trigonal BaSrAl2Ga2O8 (P-3, #147); r²SCAN+SOC; average volume per atom: 14.1 Å³/atom
tetragonal Ti3Pd5 (P4/mmm, #123), -1.6% (110) biaxial strain; HSE06; average volume per atom: 15.0 Å³/atom
orthorhombic Pb2SnS3 (Pmmn, #59); r²SCAN50 (remark: doubtful: it relaxed to a cell whose proportions differ from the given one's by over 8%); average volume per atom: 27.5 Å³/atom
beta-tungsten monoboride, [001] axis strained uniaxially by +1%; r2SCAN; average volume per atom: 10.4 Å³/atom [expt.: unstrained WB (I41/amd): volume 10.27 Å³/atom (diffraction)]
tetragonal CuMn2InTe4 (I-42m, #121); r2SCAN; average volume per atom: 30.8 Å³/atom
Zn5S3Se2 (I-4m2); LDA; average volume per atom: 20.2 Å³/atom
stannite Cu2ZnGeTe4, [100] axis strained uniaxially by +1.5%; PET-MAD-S 1.6 (machine-learned potential); average volume per atom: 27.4 Å³/atom
rhombohedral HgZn3STe3 (R3m, #160); LDA; average volume per atom: 26.4 Å³/atom
1T-VTe2 (P-3m1), -4.5% biaxial strain in the (0001) plane; r²SCAN+D3(BJ); average volume per atom: 25.1 Å³/atom [expt.: unstrained VTe2 (C2/m): volume 24.47 Å³/atom (diffraction)]
cubic beryllium telluride (BeTe) (F-43m, #216); r²SCAN+D3(BJ); average volume per atom: 22.2 Å³/atom
chalcopyrite copper indium telluride; SevenNet-0 (machine-learned potential); average volume per atom: 31.2 Å³/atom [expt.: volume 29.33 Å³/atom (diffraction)]
wurtzite cadmium(II) sulfide (P63mc, #186); HISS; average volume per atom: 25.1 Å³/atom [expt.: volume 25.12 Å³/atom (diffraction)]